Task: estimate the HSE06 hybrid DFT result for IrPb in Cmcm.
Answer: average DOS within approximately ±0.4 eV of the Fermi level 0.358 states/eV per atom and highest phonon frequency at q = 0 for the cell used in the calculation 171.4 cm-1

Q: What does r2SCAN meta-GGA give for ScRhCuAu in Pmmm (at the lattice parameters of ScRhPtAu)?
A: The electrical resistivity at 300 K is 11.3 micro-ohm cm.

Task: estimate the RPA@r2SCAN result for TaNb5 in Cmmm (remark: doubtful: it includes the strain energy of another functional's geometry).
Answer: formation enthalpy 0.01 eV per atom

Q: What does DFT (PBEsol) give for Ti3VNiZn in Imm2 (remark: doubtful: the cell and its end members may not have kept one structure)?
A: The ΔH_mix relative to Ti4NiZn (P4/mmm) and V4NiZn (P4/mmm) is 50.13 meV per atom.

Task: estimate the mTASK result for CaPtN in P4_2/mmc ((110) biaxial strain, ε = +1.5%).
Answer: average DOS within approximately ±0.2 eV of the Fermi level 0.254 states/eV per atom

Task: estimate the HSE06 hybrid DFT result for SrPt2Hg3 in P6/mmm (shear strain of +2.25% between the [0001] and [11-20] directions) (remark: without LO-TO splitting).
Answer: highest optical phonon frequency at Γ 164 cm-1

Q: What does DFT (PBEsol) give for stannite Cu2ZnSiTe4?
A: The formation enthalpy is -0.14 eV per atom.

Measurements on In3Al2P5 (alloy, P63mc) find a band gap of 2.23 eV (nanostructure, 300 K, photoluminescence).
Task: estimate the HSE06 hybrid DFT result for In3Al2P5 in R3m.
Answer: calculated minimum direct energy gap 2.046 eV and harmonic average of the effective mass of holes over crystal directions 0.285 m_e